Computed values

[DFT-PBEsol] rhombohedral Zr2CN (R-3m): formation energy = -1.5 eV per atom
[hybrid DFT (HSE06)] tetragonal Al2B3N5 (I-4m2), under biaxial strain of +1% in the (100) plane: volume = 8 Å³ per atom
[PET-OMat-S (machine-learned potential)] rhombohedral Rh4SiP (R-3m): lowest optical phonon at the zone centre (negative if imaginary) = 140.3 cm⁻¹
[DFT (r2SCAN)] orthorhombic CsHg2GaSe4 (I222): lattice constant a = 6.698 Å, lattice constant b = 8.482 Å, lattice constant c = 9.308 Å, density = 5.776 g/cm³, mean distance to the nearest neighbour = 2.602 Å
[DFT-PBEsol] CdO (F-43m): volume = 16 Å³ per atom [expt.: CdO (Fm-3m): volume = 12.95 Å³/atom (diffraction)]
[rSCAN] B2NP (P3m1), +3% biaxial strain in the (10-10) plane, other dimensions held: calculated band gap = 0.5 eV
[SevenNet-0 (machine-learned potential)] tetragonal ZnGaAlS4 (I-4): formation energy = -0.9 eV per atom
[r2SCAN+D3(BJ)] monoclinic bismuth tellurium bromide (P2_1/m): volume = 36 Å³ per atom
[DFT-PBEsol] tetragonal MgPbP2 (I-42d): mean electron effective mass = 0.06 electron masses
[PBEsol on HSE06 bands + spin-orbit coupling] LiSrN (P42/mmc): electron mobility at 300 K (mean over directions) = 294.2 cm²/(V s), electron mobility at 300 K (in the basal plane) = 260.9 cm²/(V s), electron mobility at 300 K (along c) = 360.8 cm²/(V s)
[PBE0] rhombohedral In3GaO6 (R3): calculated smallest direct gap = 3.843 eV
[rVV10] triclinic selenium disulphide (P1) (remark: doubtful: it relaxed to a cell whose proportions differ from the given one's by over 8%): calculated band gap = 1.2 eV
[DFT-PBEsol] hexagonal Sc2N (P6_3mc): density of states within about 0.2 eV of the Fermi level = 0.816 states/eV per atom, shear modulus (Hill average) = 55.20 GPa, Young's modulus (Hill average) = 140.9 GPa, elastic constant C11 = 238.7 GPa, elastic constant C12 = 70.01 GPa, elastic constant C13 = 36.08 GPa
[DFT (LDA)] kotulskite (palladium monotelluride) (P6_3/mmc), +2.4% uniaxial strain parallel to [1-100]: density of states within about 0.2 eV of the Fermi level = 0.495 states/eV per atom, energy relative to the unstrained cell = 2.412 meV/atom, uniaxial stress, positive in tension = 1.651 GPa
[hybrid DFT (HSE06)] orthorhombic CoSnPb (Ima2): density of states within about 0.4 eV of the Fermi level = 0.405 states/eV per atom, highest zone-centre vibration of the computed cell = 192.9 cm⁻¹
[hybrid DFT (HSE06)] rhombohedral ScAgSeTe (R-3m): volume = 25 Å³ per atom
[DFT (LDA)] RbAuS (P-6m2): formation energy = -0.7 eV per atom
[DFT-PBEsol] Cs2KBr3 (P-3m1): formation energy = -1.9 eV per atom
[r2SCAN+D3(BJ)] monoclinic NbWS4 (P2/m) (remark: doubtful: the cell and its end members may not have kept one structure): energy of mixing from NbS2 and WS2 in the R-3m structure = 4.376 meV/atom
[r2SCAN+D3(BJ)] InY4Zn2Al (R-3m): volume = 23 Å³ per atom
[hybrid DFT (HSE06)] GePtO4 (I41md): volume = 10 Å³ per atom
[MGGAC] rhombohedral BeCdZn2S4 (R3m), (0001) in-plane biaxial strain of +3%, no out-of-plane cell relaxation: calculated band gap = 2.8 eV
[DFT-PBEsol] Pb2Zn2Se3Te (Cm) (remark: without LO-TO splitting): highest zone-center phonon frequency = 213 cm⁻¹
[DFT (LDA)] cubic LiAl2 (Fm-3m) (remark: without LO-TO splitting): highest zone-center phonon frequency = 482 cm⁻¹
[DFT (LDA)] Lu4C2SSe (P-6m2): density of states within about 0.2 eV of the Fermi level = 0.090 states/eV per atom
[AM05] orthorhombic MgMn2Au2Sn (Imm2) (remark: not the ground state): density of states within about 0.4 eV of the Fermi level = 0.711 states/eV per atom, spin polarisation near the Fermi level = -47.94 %, largest spin moment on one atom = 3.732 μB
[PBEsol+SOC] tetragonal FeCo2GaC (P4/mmm): calculated band gap = 0.0 eV
[PET-MAD-S 1.6 (machine-learned potential)] tetragonal LiHg2BSe4 (I-4), (001) in-plane biaxial strain of +3%, no out-of-plane cell relaxation: lowest optical phonon at the zone centre (negative if imaginary) = 34.49 cm⁻¹
[hybrid DFT (HSE06)] tetragonal In4AsPBi2 (I-4), (001) in-plane biaxial strain of +1.5%, no out-of-plane cell relaxation: calculated band gap = 0.0 eV
[AM05] alpha-GeTe (R3m), +2.25% shear strain between [0001] and [1-100]: lowest optical phonon at the zone centre (negative if imaginary) = 72.69 cm⁻¹
[DFT-PBEsol] tetragonal BaYF5 (P4/mmm), under biaxial strain of -0.75% in the (001) plane: lowest optical phonon at the zone centre (negative if imaginary) = 89.73 cm⁻¹, mean electronic relative permittivity = 2.739, long-wavelength refractive index (mean over directions) = 1.655, birefringence (extraordinary less ordinary index) = -0.024
[DFT-PBEsol] CoTe (P63/mmc): lowest optical phonon at the zone centre (negative if imaginary) = 104.4 cm⁻¹